Calculations on chalcopyrite MgSiN2 (+3% uniaxial strain along [110]) with PBEsol yield a lowest zone-centre optic mode frequency (negative when imaginary) of 272.1 cm-1, a lattice thermal conductivity (κxx + κyy + κzz)/3 at 300 K of 49.16 W m⁻¹ K⁻¹, a lattice contribution to the thermal conductivity normal to the c axis at 300 K of 52.40 W m⁻¹ K⁻¹, a c-axis lattice thermal conductivity at 300 K of 42.70 W m⁻¹ K⁻¹ and a Tr(κL)/3 at 300 K with zero isotopic mass variance of 51.66 W m⁻¹ K⁻¹. Experimentally, unstrained MgSiN2 (Pna21) has a thermal conductivity of 23 W/(m K) (polycrystal, 300 K), a thermal conductivity of 21.9 W/(m K) (ceramic) and a thermal conductivity of 23 W/(m K) (ceramic, 300 K).

With vdW-DF-cx, we obtain for tetragonal ordered Sc0.25In0.25Al0.5N in P-4m2 (+1.6% biaxial strain in the (001) plane) a V/N of 12.9 Å³/atom.

With PBEsol, we obtain for Hf2Pt2ZnHg in C2/m (+1.6% biaxial strain in the (001) plane, other dimensions held) (remark: without LO-TO splitting) a maximum zone-center phonon frequency (no LO-TO splitting) of 196 cm-1.

Calculations on orthorhombic AgCNS in Pnnm (+1.5% biaxial strain in the (001) plane) with HSE06 yield a calculated smallest valence-to-conduction band gap at the same k-point of 3.381 eV, an E_strain of 0.524 meV atom⁻¹ and a ⟨σ∥⟩ (tension positive) of 0.233 GPa.

With PET-OMat-S (machine-learned potential), we obtain for tetragonal intermetallic Ta5Pd in P4/mmm (remark: without LO-TO splitting) a maximum zone-center phonon frequency (no LO-TO splitting) of 168 cm-1.

With HSE06, we obtain for BiTe in Fm-3m a mean density of states in a window of roughly ±0.2 eV centred on EF of 0.785 states/eV per atom and an average band velocity magnitude at EF of 12.36 10⁵ m/s.

With r²SCAN, we obtain for rhombohedral AuAg3TeSe in R3 (-0.8% biaxial strain in the (0001) plane) a V/N of 23.7 Å³/atom.

Calculations on tetragonal beryllium magnesium sulfide (BeMg3S4) in I-42m with PBEsol yield an εs of 7.2.

With r²SCAN, we obtain for monoclinic Ni4CaS4O4 in C2/m a mean density of states in a window of roughly ±0.4 eV centred on EF of 0.379 states/eV per atom, a G_VRH of 36.00 GPa, a Young's modulus (Voigt–Reuss–Hill average) of 96.59 GPa, a largest normal-mode wavenumber at the simulation cell's Brillouin-zone center of 675.7 cm-1, a Poisson's ratio (Hill) of 0.342 and a speed of sound (longitudinal, polycrystalline) of 5.808 km/s.

Calculations on tetragonal TaSb2N3 in P4/mmm with HSE06 yield a V/N of 14.1 Å³/atom.

With rSCAN, we obtain for orthorhombic ordered Sc0.5Al0.5N in Pmmn (+3% uniaxial strain along [100], other dimensions held) a calculated bandgap energy of 1.31 eV.

With r²SCAN, we obtain for tetragonal titanium nickel copper silicide (TiNiCuSi2) in I-4m2 a formation energy per atom of -0.50 eV per atom.

With r2SCAN+D3(BJ), we obtain for cubic Ra2NaO6I in Fm-3m (remark: doubtful) a directional harmonic mean hole mass ⟨1/mh*⟩⁻¹ of 2.460 m0.

With HSE06, we obtain for Al3GaSb2Bi2 in Fmm2 (-3% uniaxial strain along [010]) a calculated bandgap energy of 0.66 eV.

With rVV10, we obtain for monoclinic ZnN2F2 in C2/m (at 2 GPa) a unit-cell parameter a of 5.548 Å, a cell parameter along the b axis of 3.192 Å, a mass density of 3.333 g/cm^3, an average nearest-neighbor distance ⟨dNN⟩ of 1.688 Å, a shortest F–neighbor distance in the first coordination shell of 2.077 Å and a largest F–ligand distance in the first coordination shell of 2.084 Å.

Calculations on orthorhombic lead oxide (Pb3O4) in Pbam (-1.5% biaxial strain in the (100) plane) with PET-OMat-S (machine-learned potential) yield an E_strain of 2.990 meV atom⁻¹ and a ⟨σ∥⟩ (tension positive) of -1.858 GPa.

With WC, we obtain for AlB2-type ZrB2 (+3% shear strain between [0001] and [1-100]) a mean density of states in a window of roughly ±0.2 eV centred on EF of 0.109 states/eV per atom.

Calculations on orthorhombic CrB (+1.2% shear strain between [100] and [010]) with HSE06 yield a calculated bandgap energy of 0.00 eV. When unstrained CrB (orthorhombic, Bf type, Cmcm) is measured, the band gap is 0 eV (metallic, no gap).

With r²SCAN, we obtain for monoclinic potassium lithium cadmium oxide (KLiCdO2) in C2/m a mass density of 4.147 g/cm^3, an average nearest-neighbor distance ⟨dNN⟩ of 2.160 Å, a unit-cell parameter a of 11.49 Å, a cell parameter along the b axis of 3.559 Å, a c-axis lattice parameter of 7.581 Å and a β (conventional cell) of 100.3 °.

With PBEsol, we obtain for hexagonal indium oxide (In2O3) in P63/mmc (at 6 GPa) a lowest zone-centre optic mode frequency (negative when imaginary) of 67.05 cm-1.

With r²SCAN, we obtain for trigonal ordered SnW0.5Mo0.5S4 in P3m1 (remark: doubtful: it includes the strain energy of another functional's geometry) a formation energy per atom of -0.45 eV per atom.

With rVV10, we obtain for monoclinic PoCl in C2/m (+2.25% biaxial strain in the (001) plane) a lowest zone-centre optic mode frequency (negative when imaginary) of 30.43 cm-1.

Calculations on tetragonal intermetallic Ti2Ir in I4/mmm with MACE-MPA-0 (machine-learned potential) yield a lowest zone-centre optic mode frequency (negative when imaginary) of 166.3 cm-1.

With LDA, we obtain for rhombohedral strontium lanthanum oxide (Sr3La4O9) in R32 (on the lattice of Ba3La4O9) a calculated smallest valence-to-conduction band gap at the same k-point of 2.781 eV.